Calculated properties

When the gallium aluminum fluoride GaAl₂F₉ (space group P4/mmm) (-1.5% uniaxial strain along [110]) is calculated with PBEsol, the lattice constant a is 3.699 angstrom, the lattice parameter c is 11.07 angstrom, the ρ is 3.232 g/cm^3, the mean nearest-neighbour distance is 1.831 angstrom, the shortest Ga–neighbor distance in the first coordination shell is 1.849 angstrom and the maximum distance from Ga to its first-shell neighbors is 1.926 angstrom.
We ran SevenNet-0 (machine-learned potential) on the scandium gallium zinc oxide ScGaZnO₄ (space group Imma) and found that its mean atomic volume is 11.6 Å^3/atom.
We ran PBE+D3(BJ) on Sr₃Co₂O₅Cl₂ (space group I4/mmm) (+0.75% uniaxial strain along [110]) and found that its lattice constant a is 3.853 angstrom, its lattice parameter c is 24.00 angstrom, its ρ is 4.957 g/cm^3, its mean nearest-neighbour distance is 2.248 angstrom, its shortest Co–neighbor distance in the first coordination shell is 1.833 angstrom and its maximum distance from Co to its first-shell neighbors is 1.942 angstrom. As measured, unstrained Sr3Co2O5Cl2 (I4/mmm) has a = 3.914, c = 24.01 Å (diffraction).
We ran PW91 on the gold scandium selenide AuScSe₂ (space group P3m1) (remark: doubtful: it relaxed to a cell whose proportions differ from the given one's by over 8%) and found that its formation energy per atom is -0.94 eV/atom.
We ran HSEsol on a 2D sheet of WTe₂ (tungsten ditelluride) and found that its calculated smallest valence-to-conduction band gap at the same k-point is 1.435 eV.
When cubic lead zirconate (space group Pm3̄m) is calculated with CHGNet 0.3.0 (machine-learned potential), the mean atomic volume is 14.9 Å^3/atom. In the lab, PbZrO3 (Pbam) shows a volume of 14.27 Å³/atom (100 K, diffraction).
When HgPBr (space group Cm) is calculated with PBE+D3(BJ), the shortest Hg–neighbor distance in the first coordination shell is 2.545 angstrom and the maximum distance from Hg to its first-shell neighbors is 2.552 angstrom.
We ran SevenNet-l3i5 (machine-learned potential) on the hafnium tungsten molybdenum nitride HfW₃Mo₂N₆ (space group C2/m) (at 4 GPa) and found that its mean atomic volume is 10.4 Å^3/atom.
When the tin magnesium oxide Sn₅MgO₆ (space group P4mm) is calculated with optB88-vdW, the directionally averaged hole effective mass (harmonic mean) is 1.494 m_e.
We ran PBEsol on Na₂H₄NiSe₂O₁₀ (space group P1̄) (+2% biaxial strain in the (100) plane) and found that its largest local spin magnetic moment μ_spin is 1.617 μ_B.
We ran PBE on the titanium hafnium oxide Ti₂HfO₅ (space group Cm) (+2.4% biaxial strain in the (001) plane, other dimensions held) and found that its DOS within ~0.4 eV of E_F is 0.421 states/eV per atom.
When a 2D sheet of InS (indium monosulfide) (+1.5% uniaxial strain in its plane, at right angles to a shortest lattice vector) is calculated with PBE+SOC, the ionization potential is 6.20 eV.